Calculated properties

GeSi3O8 (space group Cmmm), +1.6% biaxial strain in the (001) plane, other dimensions held
functional: HSE06@PBE
calculated band gap Eg: 5.55 eV

Pb4Zr2Sb2O13 (space group Imm2), under 9 GPa pressure
functional: HSE06@PBE
calculated band gap Eg: 2.50 eV

cubic perovskite calcium stannate
functional: WC
calculated band gap Eg: 1.28 eV
experiment: CaSnO3 (orthorhombic perovskite, Pnma): band gap 4.4 eV

BaSrTi2O6 (space group P4/mmm)
functional: GW (G₀W₀@PBE)
calculated band gap Eg: 3.16 eV
experiment: Ba0.5Sr0.5TiO3 (alloy, Pm-3m): optical gap 3.05 eV (film, spin-coated at 5500 rpm on Si, annealed at 850 C, Tauc plot from reflectance)

Sn2Sb2O5 (space group P-3m1), fixed Ge2Sb2O5 cell
functional: HSEsol
calculated band gap Eg: 0.00 eV

Ge2Ti2Te5 (space group P-3m1), biaxial ε∥ = +1.5%, (11-20) plane
functional: rev-vdW-DF2
calculated band gap Eg: 0.00 eV

tin dioxide (space group I41/amd), fixed TiO2 cell
functional: AM05
calculated band gap Eg: 2.98 eV
experiment: unstrained SnO2 (P42/mnm): band gap 3.6 eV (300 K, optical)

InGaAsSb (space group R3m), biaxial ε∥ = +2.4%, (0001) plane
functional: GGA-PBE
calculated band gap Eg: 0.00 eV